{"formula": "Ni₂MnGa intermetallic", "sg": "#139", "xc": "r2SCAN meta-GGA", "ΔE_f [eV per atom]": -0.4, "measured": "Ni2MnGa (Fm-3m): formation enthalpy -119.2 kJ/mol (298 K, direct reaction calorimetry)"}
{"formula": "Ba1 Sb2 Te4(101) surface", "sg": "#62", "xc": "r²SCAN+rVV10", "γ_surf [J/m^2]": 0.4}
{"formula": "niobium vanadium oxide Nb₅V₇O₃₀", "sg": "#3", "case": "(010) surface, against: Si", "xc": "band alignment (HSE06, as a correction to r²SCAN+rVV10)", "HSE06 electron injection barrier from Si [eV]": -2.38, "HSE06 hole injection barrier from silicon [eV]": 4.19, "HSE06 carrier barrier min(ΔE_c, ΔE_v) from Si [eV]": -2.38}
{"formula": "titanium iridium oxide Ti₂Ir₃O₁₀", "sg": "#65", "xc": "r2SCAN meta-GGA", "ΔE_f [eV per atom]": -1.9}